First-principles data

At the r2SCAN+D4 level, scheelite-type EuWO<sub>4</sub> shows a magnetic moment of 1.17 μB per atom.
When EuSe (Fm-3m) is measured, the saturation moment per atom is 3.35 μB (powder, saturation magnetization extrapolated to 0 K). At the r2SCAN+D3 level, rock-salt EuSe shows a magnetic moment of 3.50 μB per atom.